Computed values

We ran r2SCAN, from the optical spectrum on BaMg2Sn2 (P4/nmm) and found that its plasma energy of the free electrons is 4.18 eV. We ran r2SCAN+rVV10, from the optical spectrum on Li$_{5}$Hg$_{2}$Bi$_{5}$ (I4mm) and found that its plasma energy of the free electrons is 6.98 eV. When ScRh$_{4}$Ir (C2/m) (wavelength: 633, thickness: 10) is calculated with PBEsol, from the optical spectrum, the plasma energy of the free electrons is 4.85 eV. When LuSe$_{3}$ (Cmcm) is calculated with r2SCAN+rVV10, from the optical spectrum, the plasma energy of the free electrons is 1.73 eV. When LiMgGa (P$\bar{6}$2m) is calculated with r2SCAN, from the optical spectrum, the plasma energy of the free electrons is 5.03 eV. When NaInO (Cmcm) is calculated with r2SCAN, from the optical spectrum, the plasma energy of the free electrons is 2.87 eV. We ran r2SCAN, from the optical spectrum on BaIn$_{8}$ (P4/mmm) and found that its plasma energy of the free electrons is 5.07 eV. When tungsten aluminum boride MAB phase is calculated with r2SCAN, from the optical spectrum, the plasma energy of the free electrons is 3.51 eV. When ThSbTe (P4/nmm) is calculated with r2SCAN+rVV10, from the optical spectrum, the plasma energy of the free electrons is 4.22 eV. We ran PBEsol, from the optical spectrum on BaPd$_{2}$Al$_{2}$ (P4/nmm) (wavelength: 532, thickness: 10) and found that its plasma energy of the free electrons is 4.69 eV. When Ca2GaSiC6 (R3m) is calculated with r2SCAN, from the optical spectrum, the plasma energy of the free electrons is 3.84 eV. When AuSb$_{7}$Te (P3m1) is calculated with r2SCAN, from the optical spectrum, the plasma energy of the free electrons is 3.83 eV. We ran r2SCAN+rVV10, from the optical spectrum on BaZr2S3 (P-3m1) and found that its plasma energy of the free electrons is 4.53 eV. We ran PBE, from the optical spectrum on YCBr (C2/m) (wavelength: 633, thickness: 10) and found that its plasma energy of the free electrons is 3.43 eV. When BaIn$_{3}$Sn (I4mm) (wavelength: 250, thickness: 10) is calculated with PBEsol, from the optical spectrum, the plasma energy of the free electrons is 4.35 eV. We ran r2SCAN, from the optical spectrum on BiThTe (P4/nmm) and found that its plasma energy of the free electrons is 4.35 eV. We ran r2SCAN, from the optical spectrum on Li$_{6}$NiZn$_{2}$Si$_{3}$ (Imm2) and found that its plasma energy of the free electrons is 4.69 eV. When Na$_{2}$LiRhSn$_{4}$ (P4/mmm) is calculated with r2SCAN+rVV10, from the optical spectrum, the plasma energy of the free electrons is 5.39 eV. We ran r2SCAN+rVV10, from the optical spectrum on NiAs-type zirconium monotelluride (P6$_{3}$/mmc) and found that its plasma energy of the free electrons is 2.81 eV. We ran r2SCAN+rVV10, from the optical spectrum on ScAlTe (P4/nmm) and found that its plasma energy of the free electrons is 4.75 eV. When CaNi2As2 (I4/mmm) (wavelength: 520, thickness: 10) is calculated with r2SCAN, from the optical spectrum, the plasma energy of the free electrons is 4.84 eV. When it is measured, the plasma energy is 4.34 eV (single crystal, in the basal plane, 300 K, ab-plane reflectance). When ZnSbBr$_{4}$ (P$\bar{4}$2c) is calculated with r2SCAN+rVV10, from the optical spectrum, the plasma energy of the free electrons is 2.02 eV. When CaSiB (P$\bar{6}$m2) is calculated with r2SCAN, from the optical spectrum, the plasma energy of the free electrons is 4.73 eV. When ZrTe3 (P21/m) is calculated with r2SCAN+rVV10, from the optical spectrum, the plasma energy of the free electrons is 3.33 eV. We ran r2SCAN, from the optical spectrum on Pd$_{4}$ZnAl$_{3}$ (R$\bar{3}$m) and found that its plasma energy of the free electrons is 7.80 eV. When Sc$_{2}$In$_{6}$SnC (R$\bar{3}$m) is calculated with r2SCAN, from the optical spectrum, the plasma energy of the free electrons is 5.43 eV. We ran PBEsol, from the optical spectrum on tetragonal GeP (I4mm) (wavelength: 800, thickness: 10) and found that its plasma energy of the free electrons is 8.23 eV. When SrCuSi (P6$_{3}$/mmc) is calculated with r2SCAN, from the optical spectrum, the plasma energy of the free electrons is 4.83 eV. When BaNi$_{2}$Sb$_{2}$ (I4/mmm) is calculated with r2SCAN+rVV10, from the optical spectrum, the plasma energy of the free electrons is 4.19 eV. We ran r2SCAN+rVV10, from the optical spectrum on KTlC$_{4}$ (P$\bar{3}$m1) and found that its plasma energy of the free electrons is 3.14 eV. When ordered PdIn$_{0.5}$Al$_{0.5}$ (Fm$\bar{3}$m) is calculated with r2SCAN, from the optical spectrum, the plasma energy of the free electrons is 8.24 eV. We ran PBEsol, from the optical spectrum on CaZnGa (P$\bar{6}$m2) (wavelength: 574, thickness: 10) and found that its plasma energy of the free electrons is 5.52 eV.